DFT results

r²SCAN run on In5Ir [I4/mcm], (100) facet, slab thickness = 10.6 Å finished: surface energy = 0.65 J/m2
sX-LDA run on AsP5 [Cm], sheet, 1 layer finished: calculated smallest direct gap = 1.257 eV
r²SCAN run on FeGeMn2, slab model of the (110) surface, roughly 8 angstroms thick finished: magnetic moment = 1.98 μB/atom
GGA-PBEsol run on wurtz-stannite Ag2CdGeS4, vanadium replacing Ag, substituted fraction x = 1/8 finished: net spin moment of the cell = 3.926 μB, largest spin moment on one atom = 2.279 μB
GGA-PBEsol run on Ru4IrRh3Co6 [Pm] finished: volume = 12.4 Å³/atom
HSE run on triclinic bismuth orthotantalate, Ga_Bi center (site 1 of 2), substituted fraction x = 1/4 finished: calculated widest gap near the Fermi level = 4.312 eV, calculated gap between filled and empty levels = 4.312 eV [observed: undoped BiTaO4 (P-1): band gap = 2.77 eV (powder, UV-visible diffuse reflectance)]
GGA-PBEsol run on AsGaInN [R3m] (remark: without LO-TO splitting) finished: highest zone-center phonon = 548 cm-1
optPBE-vdW run on CsPbBiCl6 [P312], (11-20) surface, 14.6 Å film finished: calculated smallest direct gap = 3.582 eV
GGA-PBEsol run on CuPdZn2 [Fm-3m], neutral Zn_Cu center, 32 atoms per supercell finished: density of states within about 0.4 eV of the Fermi level = 0.297 states/eV per atom
HSE run on Mo2Si3Ta2W [C2/c], neutral V_Si center (next to 4 Mo, 2 Si and 4 Ta), 32 atoms per supercell finished: density of states within about 0.4 eV of the Fermi level = 0.415 states/eV per atom
HSE12 run on BiN2STi4 [P-6m2], (11-20) facet, slab thickness = 8.0 Å (remark: doubtful: it includes the strain energy of another functional's geometry) finished: surface energy = 1.41 J/m2
HISS run on Ge6Ni6Y [P6/mmm], (10-11) facet, slab thickness = 3.8 Å finished: calculated band gap = 0.00 eV
OFR2 run on LaPd2Sc [P4/mmm] (remark: doubtful: it includes the strain energy of another functional's geometry) finished: formation energy = -0.78 eV/atom
r2SCAN+SOC run on Pd4Au2Cu5 [C2/m], (100) surface, 6.4 Å film finished: work function = 4.76 eV
BEEF-vdW run on Pd2B [Pnnm], Ni substituting for Pd, 25% Ni finished: density of states within about 0.4 eV of the Fermi level = 0.299 states/eV per atom
r²SCAN run on AgS2Y [P-42_1m], (001) facet, slab thickness = 16.3 Å finished: electron affinity = 3.42 eV
r²SCAN run on Ca3PtGa3Sn2 [P31m] finished: lattice constant a = 7.262 Å, lattice constant c = 4.431 Å
HSE run on Ag2Ba4Ga [R-3m], Pb_Ag center, substituted fraction x = 1/8 finished: substitution energy = -0.81 eV
GGA-PBEsol run on CoFe2MnNi2 [P4mm], (110) facet, slab thickness = 3.5 Å finished: surface energy = 2.79 J/m2
r2SCAN+SOC run on K3S4W [I-43m], (001) facet, slab thickness = 11.4 Å (remark: doubtful: it includes the strain energy of another functional's geometry) finished: surface energy = 0.26 J/m2
HSE run on Cu2Ge3O8 [C2/m], (110) facet, slab thickness = 9.7 Å (remark: not the ground state) finished: electron affinity = 4.79 eV
DFT-LDA run on monoclinic Ba2BiO6Sb, (010) facet, slab thickness = 12.0 Å finished: electron affinity = 3.46 eV
r²SCAN run on CsSbSn [P6_3mc] finished: formation energy = -0.44 eV/atom
r2SCAN+rVV10 run on AgBa2Sr [Pnma], (010) facet, slab thickness = 11.1 Å finished: density of states within about 0.2 eV of the Fermi level = 1.402 states/eV per atom
r2SCAN+rVV10 run on ReSTe [I-4m2], Co_Re center, substituted fraction x = 1/8 finished: substitution energy = 1.31 eV
r²SCAN run on Al3Nb2 [C2/m], (100) facet, slab thickness = 6.9 Å finished: mean distance to the nearest neighbour = 2.702 Å, distance between the film's outermost nuclei = 5.944 Å, shortest distance between two atoms = 2.671 Å
HSE run on hexagonal dilithium peroxide, As_O center, 2.78% As doping finished: net spin moment of the cell = 1 μB, largest spin moment on one atom = 0.348 μB
r²SCAN run on Ag2HfCl6, Pb substituting for Ag in a sheet, 1 in 8 finished: substitution energy = 0.59 eV
DFT-LDA run on NbO8V2W [Cm], Cl_O center (site 4 of 8), substituted fraction x = 1/24 (remark: doubtful: it includes the strain energy of another functional's geometry) finished: substitution energy = 4.08 eV
r2SCAN+D3(BJ) run on Nb2W2S5Te3 [P3m1], Ta substituting for Nb (site 2 of 2), 1 in 6 finished: density of states within about 0.4 eV of the Fermi level = 0.448 states/eV per atom
r2SCAN+D4 run on ordered In0.8Al0.2P [I-4m2] finished: calculated band gap = 1.47 eV [observed: In0.8Al0.2P (P63mc): band gap = 1.8 eV (nanostructure, 300 K, broad cathodoluminescence peak assigned to the shell)]
r²SCAN run on AlNb5Sn2 [I4/mcm], (101) facet, slab thickness = 11.6 Å finished: density of states within about 0.2 eV of the Fermi level = 0.669 states/eV per atom